First-principles data

Crystal  Symmetry  System  Theory  Remark  Result  observed
TlTaF6  R-3m, #166  -  DFT (PBEsol)  -  cell volume per atom 17.7 Å³ per atom  -
Sc2NbB6  P6/mmm  -  DFT (PBEsol)  -  enthalpy of formation -0.97 eV/atom  -
TiNbRu2Co2  Imm2, #44  biaxial ε∥ = +1.5%, (010) plane  MACE-MPA-0 (machine-learned potential)  -  E_strain 5.637 meV/atom; avg. in-plane stress (+ = tension) 4.179 GPa  -
AuTlTe2  I-42d  -  DFT (PBEsol)  -  DOS near EF (about ±0.2 eV) 0.172 states/eV per atom  -
Ni5Al6  Immm, #71  -  PET-OMat-S (machine-learned potential)  -  cell volume per atom 12.8 Å³ per atom  -
Si  Pm-3m, #221  -  DFT-LDA  -  cell volume per atom 15.8 Å³ per atom  Si (Fd-3m): volume = 20.02 Å³/atom (298 K, diffraction)
AuSn4  I41/a, #88  -  hybrid DFT (HSE06)  doubtful: it includes the strain energy of another functional's geometry  relative energy E_rel (reference: Ccce structure) 50.54 meV/atom  -
Ag7Ga  Fmmm  -  DFT (r2SCAN)  -  DOS near EF (about ±0.2 eV) 0.271 states/eV per atom; shear modulus (VRH average) 23.32 GPa; Young's modulus (Voigt–Reuss–Hill average) 65.03 GPa; Poisson's ratio νH in the Hill approximation 0.394; speed of sound (longitudinal, polycrystalline) 3.648 km s⁻¹; vt (polycrystal) 1.526 km s⁻¹  -
Fe3Se  Cmcm, #63  -  DFT (PBEsol)  -  enthalpy of formation 0.12 eV/atom  -
Cu2HfP2  P-3m1  -1% biaxial strain in the (0001) plane  DFT (PBEsol)  -  lowest optical-branch frequency at the BZ center (negative for an imaginary mode) 120.0 1/cm  -
Ni9BiSb2O3  P-3m1  +3.6% shear strain between [0001] and [1-100]  DFT (r2SCAN)  -  mean nearest-neighbor separation 2.134 Å; shortest Sb–X distance (X in the first shell) 2.734 Å; distance from Sb to its farthest first-shell neighbor 2.846 Å  -
BaLa2O4  Cmcm, #63  +1.5% axial strain in the [100] direction  DFT (PBEsol)  -  calculated electronic band gap 2.56 eV  -